Calculated properties

formula	space group	functional	clamped-ion permittivity ε∞ computed with the r2SCAN functional	measured
Li2Cu2ThS4	R-3m	r2SCAN meta-GGA	7.30	-
HfNF	R-3m	r2SCAN meta-GGA	5.09	-
berlinite (AlPO4)	-	r2SCAN meta-GGA	2.32	electronic permittivity 2.35 (along c, optical value quoted from Weber's handbook)
Mg3TeS2	Cmc21	r2SCAN meta-GGA	4.31	-
In2Te2Se	Imm2	r2SCAN meta-GGA	8.29	-
Ruddlesden-Popper Sr2TiO4	-	r2SCAN meta-GGA	4.55	electronic permittivity 4.5 (powder, infrared reflectivity fit)
Sr2GeP4	P-4c2	r2SCAN meta-GGA	11.41	-
BaPb(CO3)2	Pm	r2SCAN meta-GGA	3.43	-
BaHg2F6	I4/mmm	r2SCAN meta-GGA	2.96	-
Li2B2O3F2	P21	r2SCAN meta-GGA	2.33	-
NaBaSb	P-62m	r2SCAN meta-GGA	8.24	-
Li3AuS2	Ibam	r2SCAN meta-GGA	5.05	-
BaY2F8	C2/m	r2SCAN meta-GGA	2.44	-
NaH2BCO5	P-1	r2SCAN meta-GGA	2.29	-
K2Sr(SO4)2	R-3m	r2SCAN meta-GGA	2.49	-
BaClF	Pnma	r2SCAN meta-GGA	2.90	-
Li5Cu3S4	P-43m	r2SCAN meta-GGA	5.58	-
Sr2CeO4	Pbam	r2SCAN meta-GGA	4.08	-
NaZnP	P4/nmm	r2SCAN meta-GGA	7.83	-
Ca2MgTeO6	P21/c	r2SCAN meta-GGA	3.45	-
SrAlSiH	P3m1	r2SCAN meta-GGA	11.30	-
Ba2CdO2S	R3m	r2SCAN meta-GGA	4.34	-
CdInBr3	Cmcm	r2SCAN meta-GGA	4.94	-
LiLuW2O8	P2/c	r2SCAN meta-GGA	4.22	-